Calculated properties

hexagonal TiCsI3 (space group #194) was studied in MACE-MPA-0 (machine-learned potential), where its volume equals 41.4 Å³/atom.
Within r²SCAN+D3(BJ), monoclinic C10Br8 (space group #14) is found to have a calculated smallest direct gap of 2.080 eV.
Within DFT (PBEsol), tetragonal Nb4TiC4 (space group #87) is found to have a lowest optical phonon at the zone centre (negative if imaginary) of 208.9 cm⁻¹.
monoclinic TiVSe3Te (space group #8) was studied in OFR2, where its net magnetic moment equals 0.22 μB/atom.
GaNb2C MAX phase (+1% uniaxial deformation along [0001]) was studied in DFT (r2SCAN), where its density of states within about 0.2 eV of the Fermi level equals 0.413 states/eV per atom, its energy relative to the unstrained cell equals 0.845 meV/atom and its uniaxial stress, positive in tension equals 2.006 GPa.
2H-CuYO2 ((10-10) biaxial strain, ε = +1.2%) was studied in hybrid DFT (HSE06), where its calculated smallest direct gap equals 4.123 eV.
Within DFT (PBEsol), trigonal ZnS (space group #156) ((10-10) biaxial strain, ε = +2%) is found to have a mean electron effective mass of 0.16 m_e. In experiments on unstrained ZnS (phase not stated), the electron mass is 0.28 m_e (at Γ).
Within DFT (r2SCAN), AlB4N5 (space group I-4m2) is found to have a hole mass (harmonic mean over directions) of 0.936 m_e.
Within DFT (r2SCAN), LiRuO3 (space group R-3m) is found to have a density of states within about 0.2 eV of the Fermi level of 0.499 states/eV per atom.
Within rev-vdW-DF2, rhombohedral TiZr2S3Se3 (space group #146) (uniaxial [11-20] strain of +1%, laterally clamped) is found to have an energy relative to the unstrained cell of 0.812 meV/atom and a uniaxial stress, positive in tension of 1.198 GPa.
cubic CdPt2Sc (space group #225) was studied in DFT (r2SCAN) (remark: doubtful: the cell is unstable against strain in DFT), where its elastic constant C11 equals 130.7 GPa, its elastic constant C12 equals 162.9 GPa and its elastic constant C44 equals 74.12 GPa.
Within HLE17, trigonal ZrSi4C5 (space group #156) is found to have a mean electron effective mass of 0.62 m_e.
trirutile Bi2MgO6 ((001) biaxial strain, ε = +2%) was studied in hybrid DFT (HSE06), where its onset of strong absorption (10 per μm) equals 2.857 eV, its reflectance at 589 nm equals 17.45 %, its refractive index at 589 nm equals 2.412, its extinction coefficient at 589 nm equals 0.214, its refractive index at 193 nm equals 1.750 and its extinction coefficient at 193 nm equals 0.826.
tetragonal BiZrEr (space group #129) (at p = 6 GPa) was studied in DFT (r2SCAN), where its net magnetic moment equals 0.91 μB/atom.
Within DFT (PBEsol), tetragonal GaNiPdMn (space group #119) is found to have a density of states within about 0.2 eV of the Fermi level of 0.338 states/eV per atom, a mean Fermi velocity of 5.124 10⁵ m/s, a spin polarisation near the Fermi level of 9.35 %, a largest spin moment on one atom of 3.456 μB, a magnetocrystalline anisotropy (positive for an easy axis) of -0.103 meV/atom and a magnetocrystalline anisotropy per volume (positive for an easy axis) of -1.278 MJ/m³.
Within DD-PBE0, orthorhombic AgH2OCl (space group #51) is found to have a calculated smallest direct gap of 3.933 eV.
monoclinic Zr3Zn2O8 (space group #12) was studied in hybrid DFT (HSE06), where its calculated band gap equals 4.98 eV.
monoclinic H8NC3Cl (space group #14) (+2.4% uniaxial deformation along [010]) was studied in MACE-MPA-0 (machine-learned potential), where its volume equals 10.6 Å³/atom. In the lab, unstrained H8NC3Cl (P21/c) shows a volume of 9.42 Å³/atom (296 K, diffraction).
C6H6Cl6FeO9Ru2 (space group P-1) was studied in hybrid DFT (HSE06), where its net magnetic moment equals 0.13 μB/atom.
Within PBEsol+DMFT, monoclinic Ir8Fe3 (space group #12) (under +2.25% shear between [001] and [010]) is found to have a largest lasting moment of a d shell in the paramagnet of 1.166 μB, a largest instantaneous moment of a d shell of 2.143 μB and a mass enhancement of the quasiparticles of 1.800.
Within DFT (LDA), monoclinic TiZrTe4 (space group #10) ((100) biaxial strain, ε = -1.2%) (remark: doubtful: the average over energy may be far from the value at the Fermi level itself, and can even change the other way) is found to have a density of states within about 0.2 eV of the Fermi level of 0.377 states/eV per atom.
Within DFT (r2SCAN), tetragonal Ni9Hf2Mg (space group #123) ((001) biaxial strain, ε = +0.8%) (remark: doubtful) is found to have an energy relative to the unstrained cell of 1.193 meV/atom.
Hf2ZrSe4Te2 (space group P-3m1) was studied in r²SCAN+D3(BJ), where its lattice constant a equals 3.830 Å, its lattice constant c equals 19.20 Å, its density equals 6.942 g/cm³, its mean distance to the nearest neighbour equals 2.719 Å, its shortest distance from Se to its first shell of neighbours equals 2.654 Å and its longest distance from Se to its first shell of neighbours equals 2.700 Å.
trigonal Au2PbBaAs2 (space group #164) was studied in hybrid DFT (HSE06), where its calculated band gap equals 0.00 eV.